DFT results

| Crystal | Symmetry | measured | Method | Bulk modulus [GPa] |
|---|---|---|---|---|
| Cu<sub>4</sub>ZrSe<sub>4</sub> | I-42m | - | r2SCAN | 67 |
| Ruddlesden-Popper Sr<sub>3</sub>Fe<sub>2</sub>O<sub>6</sub> | - | - | r2SCAN | 120 |
| FeNi<sub>2</sub>B | Pnma | - | r2SCAN | 225 |
| ordered Mg<sub>0.8</sub>Cd<sub>0.2</sub>O | C2/m | - | r2SCAN | 159 |
| KBaPS<sub>4</sub> | Pnma | - | r2SCAN | 19 |
| LiSrRhF<sub>6</sub> | P312 | - | r2SCAN | 62 |
| PrFe<sub>4</sub>B<sub>4</sub> | P4<sub>2</sub>/n | - | r2SCAN | 156 |
| D022-TiGa3 | I4/mmm | - | r2SCAN | 113 |
| Sc2NF | R-3m | - | r2SCAN | 115 |
| EuNi<sub>2</sub>Ga<sub>3</sub> | P6/mmm | - | r2SCAN | 105 |
| LiLa(CN2)2 | P21/m | - | r2SCAN | 82 |
| Fe<sub>5</sub>Co<sub>6</sub>Al | Immm | - | r2SCAN | 201 |
| Nb<sub>3</sub>N<sub>2</sub> | R-3c | - | r2SCAN | 287 |
| Ti<sub>3</sub>W<sub>2</sub>MoB<sub>4</sub> | Amm2 | - | r2SCAN | 265 |
| CsCl-type TiCo | - | bulk modulus = 154 GPa | r2SCAN | 160 |
| Ba<sub>2</sub>InOsO<sub>6</sub> | Fm-3m | - | r2SCAN | 161 |
| sarcopside-type Fe<sub>3</sub>(PO<sub>4</sub>)<sub>2</sub> | - | - | r²SCAN+U | 98 |
| NbRh<sub>5</sub> | Cmmm | - | r2SCAN | 270 |
| AgAuO2 | P21/c | - | r2SCAN | 79 |
| PdSe | P42/m | - | r2SCAN | 103 |
| BaYMn<sub>4</sub>P<sub>4</sub> | P4/mmm | - | r2SCAN | 62 |
| Ba<sub>2</sub>CaB<sub>6</sub>O<sub>12</sub> | R-3 | - | r2SCAN | 56 |
| Ba3N2 | R-3c | - | r2SCAN | 44 |
| AgIn5S8 | F-43m | - | r2SCAN | 73 |